Calculated properties

With r2SCAN meta-GGA, we obtain for LuScSi<sub>2</sub>O<sub>7</sub> (C2) (remark: without LO-TO splitting) a highest phonon wavenumber at q = 0 (without LO–TO splitting) of 1107 1/cm. With PET-OMAD-S (machine-learned potential), we obtain for B20 rhodium monosilicide (P2<sub>1</sub>3) (remark: without LO-TO splitting) a highest phonon wavenumber at q = 0 (without LO–TO splitting) of 354 1/cm. Calculations on Nb<sub>4</sub>Ni<sub>4</sub>SiGe<sub>3</sub> (I4mm) with SevenNet-0 (machine-learned potential) (remark: without LO-TO splitting) yield a highest phonon wavenumber at q = 0 (without LO–TO splitting) of 365 1/cm. Calculations on ZrS<sub>2</sub> (zirconium(IV) sulfide) (Pbca) with r2SCAN meta-GGA (remark: without LO-TO splitting) yield a highest phonon wavenumber at q = 0 (without LO–TO splitting) of 401 1/cm. In the lab, ZrS2 (P-3m1) shows a highest zone-centre phonon of 335 cm⁻¹ (Raman at room temperature).